Computed values

GFN1-xTB (tight binding) gives zinc-blende CuCl [F-43m] (+3% uniaxial strain along [110]) (remark: without LO-TO splitting) a maximum zone-center phonon frequency (no LO-TO splitting) of 220 cm⁻¹. In the lab, unstrained CuCl (F-43m) shows a highest zone-centre phonon of 166 cm⁻¹ (4.2 K, inelastic neutron scattering).